DFT results

crystal & space group & system & method & remark & result & expt. \\
\hline
zinc-blende GaN & F-43m & - & MS-B86bl & - & cell volume per atom 11.5 Å³/atom & GaN (P63mc): volume 11.52 Å³/atom (diffraction) \\
MnCoNiCd & F-43m & - & DFT-LDA & - & calculated band gap 0.00 eV & - \\
TiCu$_2$Al$_3$ & P4/mmm & - & hybrid DFT (HSE06) & - & E$_{form}$ -0.31 eV atom⁻¹ & - \\
VRuCuZn & F-43m & - & MACE-MPA-0 (machine-learned potential) & - & E$_{form}$ -0.04 eV atom⁻¹ & - \\
Se & Cmme & - & r2SCAN+D3(BJ) & - & cell volume per atom 29.7 Å³/atom & Se (P21/c): volume 30.13 Å³/atom (diffraction) \\
Hf$_2$IrCu & Fm-3m & - & hybrid DFT (HSE06) & without LO-TO splitting & highest-frequency Γ mode without LO–TO splitting 146 cm-1 & - \\
Cd$_2$Zn$_5$S$_4$Se$_3$ & R3m & - & PET-OMAD-S (machine-learned potential) & without LO-TO splitting & highest-frequency Γ mode without LO–TO splitting 324 cm-1 & - \\
Sr$_2$GeO$_4$ & P2$_1$/m & 4 GPa & r2SCAN+D3(BJ)-ATM & - & cell volume per atom 14.6 Å³/atom & - \\
PtNi$_2$Zn & I-4m2 & - & DFT (PBEsol) & without LO-TO splitting & highest-frequency Γ mode without LO–TO splitting 250 cm-1 & - \\
In3GaP2Sb2 & R3m & - & TPSS & - & calculated band gap 0.00 eV & - \\
AlSe & R-3m & - & HSE06+D3 & - & density ρ 3.453 g/cc; average nearest-neighbor distance 2.444 Å; cell length a 3.749 Å; c-axis length 25.12 Å; mean first-shell distance ⟨R⟩ for the Al site 2.444 Å & - \\
fergusonite LuNbO$_4$ & - & under biaxial strain of +2% in the (001) plane & DFT (r2SCAN) & - & calculated band gap 4.23 eV & - \\
Sc$_3$VRu$_4$ & P4/mmm & - & HSE12 & - & DOS within ~0.2 eV of E$_F$ 0.296 states/eV per atom & - \\
PbBi$_2$ZrO$_6$ & R3 & - & hybrid DFT (HSE06) & - & calculated lowest direct bandgap 3.576 eV & - \\
InAl$_3$P$_2$Sb$_2$ & C2 & - & MACE-MPA-0 (machine-learned potential) & - & Debye temperature (elastic) 314.3 K & - \\
RbKTl$_2$Cl$_4$ & P2/m & - & PET-MAD-S 1.6 (machine-learned potential) & - & E$_{form}$ -1.72 eV atom⁻¹ & - \\
Sc$_3$Mn$_2$Pd & P4/mmm & - & BLYP & doubtful & cell volume per atom 18.2 Å³/atom & - \\
Pt5Al & P-62m & on the lattice of Pt5In & PET-OMat-S (machine-learned potential) & - & lowest zone-center optical phonon frequency (negative if imaginary) 16.50 cm-1 & - \\
In$_3$Al$_2$P$_3$As$_2$ & R3m & 6 GPa & DFT (PBEsol) & - & cell volume per atom 22.6 Å³/atom & - \\
Ti$_3$Cu$_4$ & I4/mmm & uniaxial strain ε = -0.5% along [001] & DFT (PBEsol) & without LO-TO splitting & highest-frequency Γ mode without LO–TO splitting 323 cm-1 & - \\
NaLuSe$_2$ & R-3m & - & hybrid DFT (HSE06) & without LO-TO splitting & highest-frequency Γ mode without LO–TO splitting 189 cm-1 & - \\
3R-MoSSe & R3m & -0.75% biaxial strain in the (0001) plane & r2SCAN+D3(BJ) & - & E(ε) − E(0) 1.886 meV per atom; average in-plane stress (tensile positive) -1.975 GPa & - \\
Cd3WN4 & I-42m & - & SCAN+rVV10 & - & calculated lowest direct bandgap 1.998 eV & - \\
TlAlPAs & Cc & - & DFT (PBEsol) & - & lowest zone-center optical phonon frequency (negative if imaginary) 45.82 cm-1 & - \\
Mg$_2$TeO$_5$ & Cmcm & - & r2SCAN0 & - & calculated lowest direct bandgap 5.308 eV & - \\
Cu$_3$Al & Immm & keeping the Au$_3$Al lattice & hybrid DFT (HSE06) & - & DOS within ~0.2 eV of E$_F$ 0.285 states/eV per atom; Fermi-surface average of v$_F$ 10.41 10⁵ m/s & - \\
Y$_3$Rh$_2$Ag & P4/mmm & under biaxial strain of -1.5% in the (001) plane & WC & - & average in-plane stress (tensile positive) -2.296 GPa & - \\
MgZnO$_2$ & P-6m2 & 8 GPa & SevenNet-l3i5+D3(BJ) (machine-learned potential) & - & cell volume per atom 10.8 Å³/atom & - \\
Mg$_4$PtCu & I422 & - & PET-MAD-S 1.6 (machine-learned potential) & - & E$_{form}$ -0.43 eV atom⁻¹ & - \\
Mo$_3$Pb & Pm-3n & - & r2SCAN+SOC & - & cell volume per atom 17.1 Å³/atom & - \\
ScInAlN$_3$ & P3m1 & +2% (0001) biaxial strain, out-of-plane dimension fixed & DFT (r2SCAN) & - & E(ε) − E(0) 13.78 meV per atom; average in-plane stress (tensile positive) 10.18 GPa & - \\
NiAs-type PtSn & P63/mmc & - & revTPSS & - & DOS within ~0.2 eV of E$_F$ 0.352 states/eV per atom; Fermi-surface average of v$_F$ 10.11 10⁵ m/s & - \\